DFT results

Crystal  Space group  Case  Functional  Remark  Result  measured
RuRhAgTi  F4̄3m, No. 216  -  r2SCAN  -  density of states within about 0.2 eV of the Fermi level 1.255 states/eV per atom; mean Fermi velocity 2.377 10⁵ m/s  -
AlB2-type HfB₂  -  +4.5% [11̄00]/[112̄0] shear strain  PBEsol+SOC  -  density of states within about 0.2 eV of the Fermi level 0.097 states/eV per atom  -
CrB-type NiB  -  -2.4% (100) biaxial strain  revPBE  -  density of states within about 0.2 eV of the Fermi level 0.296 states/eV per atom; mean Fermi velocity 4.322 10⁵ m/s  -
Zr₂RuC  P6₃/mmc, No. 194  -  PBEsol  -  density of states within about 0.2 eV of the Fermi level 0.674 states/eV per atom; shear modulus (Hill average) 83.08 GPa; Young's modulus (Hill average) 217.4 GPa; elastic constant C11 308.6 GPa; elastic constant C12 103.7 GPa; elastic constant C13 131.9 GPa  -
TaCo2Ag  P4/mmm  -  PBEsol  doubtful  density of states within about 0.2 eV of the Fermi level 0.155 states/eV per atom  -
β-Sn  I41/amd  -  PBEsol  -  density of states within about 0.2 eV of the Fermi level 0.468 states/eV per atom; mean Fermi velocity 12.92 10⁵ m/s; elastic constant C11 64.25 GPa; elastic constant C12 70.46 GPa; elastic constant C13 35.06 GPa; elastic constant C33 95.94 GPa  C11 = 73.5 GPa (tetragonal, single crystal, 298 K, adiabatic), C12 = 61.56 GPa (white tin, single crystal, 288 K), C13 = 44 GPa (single crystal, ultrasonic), C33 = 88.4 GPa (β-Sn (white), 300 K)
LaNi₂Ge₂  I4/mmm, No. 139  -  revPBE  -  density of states within about 0.2 eV of the Fermi level 0.786 states/eV per atom  -
LaN₂  Fm3̄m, No. 225  -  rSCAN  -  density of states within about 0.2 eV of the Fermi level 1.386 states/eV per atom; mean Fermi velocity 3.113 10⁵ m/s  -
Ru2Pt  P-3m1  -  rev-vdW-DF2  -  density of states within about 0.2 eV of the Fermi level 1.056 states/eV per atom; mean Fermi velocity 5.125 10⁵ m/s; Drude plasma energy (mean over directions) 7.963 eV; Drude plasma energy (in the basal plane) 8.748 eV; Drude plasma energy (along c) 6.098 eV; resistivity times mean free path, ρλ (mean over directions) 4.720 10⁻¹⁶ Ω m²  -
Hg₃Sb₂  P3̄m1, No. 164  -  PBE+D3(BJ)  -  density of states within about 0.2 eV of the Fermi level 0.435 states/eV per atom  -
TiTaC2  P4/mmm  -  PBEsol  -  density of states within about 0.2 eV of the Fermi level 0.293 states/eV per atom; mean Fermi velocity 6.859 10⁵ m/s; Drude plasma energy (mean over directions) 6.334 eV; Drude plasma energy (in the basal plane) 6.328 eV; Drude plasma energy (along c) 6.346 eV; resistivity times mean free path, ρλ (mean over directions) 9.181 10⁻¹⁶ Ω m²  -
AlB2-type YB₂  -  biaxially strained by -3.6% in the (0001) plane, cell otherwise fixed  PBE  -  density of states within about 0.2 eV of the Fermi level 0.356 states/eV per atom; mean Fermi velocity 5.883 10⁵ m/s; Drude plasma energy (mean over directions) 5.554 eV; Drude plasma energy (in the basal plane) 5.868 eV; Drude plasma energy (along c) 4.866 eV; resistivity times mean free path, ρλ (mean over directions) 10.19 10⁻¹⁶ Ω m²  -
TiRuGe  P4/nmm, No. 129  -  r2SCAN  -  density of states within about 0.2 eV of the Fermi level 0.386 states/eV per atom; shear modulus (Hill average) 58.82 GPa; Young's modulus (Hill average) 155.6 GPa; elastic constant C11 216.8 GPa; elastic constant C12 98.21 GPa; elastic constant C13 107.1 GPa  -
Be  P6₃/mmc, No. 194  at 2.5 gigapascals  PBE+D3  -  density of states within about 0.2 eV of the Fermi level 0.057 states/eV per atom; Drude plasma energy (mean over directions) 5.808 eV; Drude plasma energy (in the basal plane) 6.229 eV; Drude plasma energy (along c) 4.857 eV; resistivity times mean free path, ρλ (mean over directions) 18.66 10⁻¹⁶ Ω m²; resistivity times mean free path, ρλ (in the basal plane) 16.57 10⁻¹⁶ Ω m²  -
CaSi₂Ge₂  P3̄m1, No. 164  -  revPBE+D3(BJ)  -  density of states within about 0.2 eV of the Fermi level 0.267 states/eV per atom  -
B2 NiAl  -  -  PBE  -  density of states within about 0.2 eV of the Fermi level 0.425 states/eV per atom; mean Fermi velocity 7.255 10⁵ m/s; shear modulus (Hill average) 71.77 GPa; Young's modulus (Hill average) 187.2 GPa; elastic constant C11 204.8 GPa; elastic constant C12 136.4 GPa  shear modulus = 70 GPa (single crystal, aggregate average of measured single-crystal constants), Young's modulus = 188 GPa, C11 = 204.6 GPa (single crystal), C12 = 143 GPa (B2, single crystal, 298 K)
L12 Ag3Au  Pm-3m  -  PBEsol  -  density of states within about 0.2 eV of the Fermi level 0.261 states/eV per atom; mean Fermi velocity 10.78 10⁵ m/s; shear modulus (Hill average) 35.68 GPa; Young's modulus (Hill average) 98.23 GPa; elastic constant C11 158.9 GPa; elastic constant C12 119.5 GPa  -
CaSi₂  I4/mmm, No. 139  -  PBEsol  -  density of states within about 0.2 eV of the Fermi level 0.406 states/eV per atom; mean Fermi velocity 6.783 10⁵ m/s  -
hcp Re  P63/mmc  -  PBEsol  -  density of states within about 0.2 eV of the Fermi level 0.846 states/eV per atom; mean Fermi velocity 5.542 10⁵ m/s; shear modulus (Hill average) 184.4 GPa; Young's modulus (Hill average) 479.8 GPa; elastic constant C11 656.5 GPa; elastic constant C12 305.2 GPa  shear modulus = 178 GPa (hexagonal), Young's modulus = 462 GPa (hexagonal close-packed, 293 K), C11 = 618.2 GPa (hexagonal, single crystal, 298 K), C12 = 275.3 GPa (hexagonal, single crystal, 298 K)
NbCuRhAl  P4mm, No. 99  -  PBEsol  -  density of states within about 0.2 eV of the Fermi level 0.623 states/eV per atom; mean Fermi velocity 4.050 10⁵ m/s; shear modulus (Hill average) 92.57 GPa; Young's modulus (Hill average) 238.8 GPa; elastic constant C11 295.4 GPa; elastic constant C12 133.2 GPa  -
face-centered cubic Ti  -  +1.6% (111) biaxial strain  optB86b-vdW  -  density of states within about 0.2 eV of the Fermi level 1.716 states/eV per atom; mean Fermi velocity 3.424 10⁵ m/s; Drude plasma energy (mean over directions) 5.827 eV; Drude plasma energy (in the basal plane) 5.871 eV; Drude plasma energy (along c) 5.738 eV; resistivity times mean free path, ρλ (mean over directions) 5.467 10⁻¹⁶ Ω m²  unstrained Ti (P63/mmc): plasma energy = 2.52 eV (Drude fit by eye to infrared optical constants)
δ-HfN  -  uniaxially strained by -0.8% along [110]  r2SCAN  -  density of states within about 0.2 eV of the Fermi level 0.295 states/eV per atom; mean Fermi velocity 11.15 10⁵ m/s; Drude plasma energy (mean over directions) 9.336 eV; resistivity times mean free path, ρλ (mean over directions) 6.603 10⁻¹⁶ Ω m²; energy relative to the unstrained cell 0.901 meV/atom; uniaxial stress, positive in tension -3.057 GPa  HfN (Fm-3m): plasma energy = 8.01 eV (film, 295 K, Drude-Lorentz fit to published optical spectra)
Cu  Fm3̄m, No. 225  biaxially strained by +2.25% in the (001) plane, cell otherwise fixed  PBE  -  density of states within about 0.2 eV of the Fermi level 0.312 states/eV per atom; mean Fermi velocity 10.80 10⁵ m/s; Drude plasma energy (mean over directions) 8.780 eV; Drude plasma energy (in the basal plane) 8.791 eV; Drude plasma energy (along c) 8.759 eV; resistivity times mean free path, ρλ (mean over directions) 6.979 10⁻¹⁶ Ω m²  unstrained Cu (Fm-3m): plasma energy = 8.4 eV (300 K, infrared Drude fit), plasma energy = 8.88 eV (Drude fit to measured dielectric function), plasma energy = 8.9 eV
D022 TaNi₃  I4/mmm, No. 139  -  PBEsol  -  density of states within about 0.2 eV of the Fermi level 0.374 states/eV per atom; mean Fermi velocity 4.372 10⁵ m/s; Drude plasma energy (mean over directions) 4.275 eV; Drude plasma energy (in the basal plane) 4.476 eV; Drude plasma energy (along c) 3.840 eV; resistivity times mean free path, ρλ (mean over directions) 13.26 10⁻¹⁶ Ω m²  -